First-principles data

* orthorhombic WCo₃ [Pmmm, No. 47]: DFT-PBEsol mean atomic volume 11 Å^3/atom [measured: WCo3 (P63/mmc): volume 11.69 Å³/atom (diffraction)]
* monoclinic InGa₃As₃Sb [Cm, No. 8]: DFT-r2SCAN (remark: doubtful: it includes the strain energy of another functional's geometry) formation energy from the elements -0.3 eV/atom
* orthorhombic MgNb₂O₅ (001) surface [Cmcm, No. 63], slab thickness = 14.7 Å: DFT-PBE (remark: doubtful: it includes the strain energy of another functional's geometry) specific surface energy 0.5 J/m2
* cubic LuNiZnIn [F4̄3m, No. 216], Ga dopant on a Zn site, 1/8 substitution: DFT-PBE electronic density of states near the Fermi level (within about 0.4 eV) 0.405 states/eV per atom
* germanium telluride (GeTe), (112̄0)-oriented slab, thickness of about 13 Å, with substitution of the outermost Ge by Pb: DFT-r2SCAN calculated bandgap 0.7 eV
* Li2Pt3SN8 [R-3m]: DFT-r2SCAN mean atomic volume 11 Å^3/atom
* trigonal Al₂AsSb [P3m1, No. 156], neutral vacant Sb site, 36-atom simulation cell: DFT-PBE calculated largest spacing between adjacent energy levels near the Fermi level 0.256 eV, calculated E_LUMO − E_HOMO 0.000 eV
* CSi7 [P3m1], (11-20) surface, 5.4 Å film: DFT-PBEsol WF 5.0 eV
* In2GaSb2As [Cm]: DFT-PBE formation energy from the elements -0.2 eV/atom
* MgGa2GeN4 [I-4], neutral Mg vacancy, 40-atom cell, from the pure elements: MACE-MPA-0 (machine-learned potential) energy of formation 5.3 eV
* Na2CdPb [F-43m], neutral Pb-on-Cd antisite, 32-atom cell: DFT-r2SCAN electronic density of states near the Fermi level (within about 0.4 eV) 0.197 states/eV per atom
* LaYO2H2 [P4/nmm]: PW91 calculated bandgap 2.4 eV